Computed values

rock-salt sodium fluoride in Fm-3m by DFT-LDA => formation energy -2.89 eV per atom; vs experiment: formation enthalpy = -136.3 kcal/mol (NaCl structure, 298 K)
ZrI3 in Pmmn by HSE06+D3 => volume 35.7 Å³ per atom; vs experiment: ZrI3 (P63/mcm): volume = 37.78 Å³/atom (diffraction)
scheelite-type barium molybdate(VI) in I41/a by hybrid DFT (HSE06) => volume 16.9 Å³ per atom; vs experiment: volume = 16.67 Å³/atom (298 K, diffraction)
InPS4 in I-4, single point on the r2SCAN geometry by hybrid DFT (HSE06) => calculated band gap 3.51 eV; vs experiment: band gap = 3.44 eV
C49 zirconium disilicide by revPBE+D3 => elastic constant C33 314 GPa, elastic constant C44 128 GPa, elastic constant C66 130 GPa
dithallium oxide (Tl2O) in R-3m by rVV10 => calculated band gap 0.39 eV
CdCl2-type manganous chloride by BLYP (remark: it relaxed far from the starting structure) => formation energy -1.18 eV per atom; vs experiment: formation enthalpy = -482.4 kJ/mol, or -1.667 eV/atom (298 K)
Sn2RbBr5 in I4/mcm, using the r2SCAN-rVV10 relaxed structure by DD-RSH-CAM with spin-orbit coupling => calculated band gap 3.66 eV; vs experiment: optical gap = 3.08 eV (powder, 295 K, diffuse reflectance)
V4Ba3O13 in C2/c, structure relaxed with r2SCAN+D4 by DFT (r2SCAN) (remark: of the electrons alone, at long wavelengths) => refractive index 1.83, birefringence 0.0550
neodymium aluminum oxide (NdAlO3) in R-3c by r2SCAN+D3 => lattice constant a 5.318 Å, lattice constant c 12.874 Å; vs experiment: a = 5.339, c = 12.999 Å (trigonal)
orthorhombic ZnGeN2 in Pna21 by SCAN => formation energy -0.30 eV per atom
bcc columbium by revPBE => magnetic moment 0.00 μB per atom
NbCsB2O6 in Pmn21 by LAK => formation energy -2.74 eV per atom
Zn3In2S6 in P3m1 by PBE+D3 => volume 21.3 Å³ per atom; vs experiment: volume = 22.29 Å³/atom (diffraction)
olivine-type Cd2GeO4 in Pnma by r2SCAN+D4 => volume 13.6 Å³ per atom; vs experiment: volume = 13.54 Å³/atom (diffraction)
spinel zinc gallium oxide in Fd-3m by rev-vdW-DF2 => lattice constant a 8.404 Å; vs experiment: a = 8.334 Å (spinel, single crystal, 298 K)
thenardite-type disilver sulfate by hybrid DFT (HSE06) => calculated least direct gap 3.31 eV
Cr3Si-type V3Ge by r2SCAN+D4 => elastic constant C33 299 GPa, elastic constant C44 62.7 GPa, elastic constant C66 62.7 GPa; vs experiment: C44 = 69.55 GPa (A15, single crystal, 298 K)
D019 yttrium trialuminide by BEEF-vdW => volume 19.6 Å³ per atom
zinc telluride (ZnTe) in F-43m by BLYP => elastic constant C33 54.9 GPa, elastic constant C44 27.2 GPa, elastic constant C66 27.2 GPa; vs experiment: C44 = 30.8 GPa (cubic)
TbIG (Tb3Fe5O12) in Ia-3d by PBE+D3 => isotropic shear modulus 68.0 GPa, isotropic Young's modulus 178 GPa, isotropic Poisson's ratio 0.308, elastic constant C11 246 GPa, elastic constant C12 108 GPa, elastic constant C13 108 GPa
diopside (calcium magnesium disilicate) in C2/c by PBE+D3 => isotropic shear modulus 69.1 GPa, isotropic Young's modulus 171 GPa, isotropic Poisson's ratio 0.241, elastic constant C11 207 GPa, elastic constant C12 72.9 GPa, elastic constant C13 57.7 GPa; vs experiment: shear modulus = 67 GPa (pyroxene, 300 K), Young's modulus = 170 GPa (diopside, sintered bioceramic), Poisson's ratio = 0.26 (diopside, isotropic mean value for mineral)
ZnB12O14(OH)10 in P21/c by hybrid DFT (HSE06) => lattice constant a 11.634 Å, lattice constant b 8.613 Å, lattice constant c 8.705 Å, cell angle β 102.17 degrees
hP12-tungsten diboride in P63/mmc by DFT (r2SCAN) => cohesive energy 7.10 eV per atom
topaz-OH (Al2SiO6H2) in Pnma by DFT (PBEsol) => formation energy -2.48 eV per atom
double perovskite barium magnesium tungstate in Fm-3m, single point on the r2SCAN geometry by HISS => calculated band gap 5.03 eV
CrLiGe2O6 in P21/c by PBEsol, Reuss's bound at 300 K, on the crystal relaxed again in that => bulk modulus 101 GPa
caesium tetrachlorocuprate (Cs2CuCl4) in Pnma by r2SCAN0 => Debye temperature 121 K
Tl2TeBr6 in P4/mnc, using the r2SCAN-rVV10 relaxed structure by G0W0 from HSE06 => calculated band gap 3.39 eV; vs experiment: optical gap = 2.06 eV (optical)
cadmium monoantimonide (CdSb) in Pbca by vdW-DF3-opt2 => elastic constant C33 68.3 GPa, elastic constant C44 12.0 GPa, elastic constant C66 19.3 GPa
BaH2 in Pnma by LAK => volume 19.1 Å³ per atom; vs experiment: volume = 18.54 Å³/atom (diffraction)
Y2Mo4O15 in P21/c by r2SCAN+rVV10 => volume 15.6 Å³ per atom; vs experiment: volume = 15.79 Å³/atom (293 K, diffraction)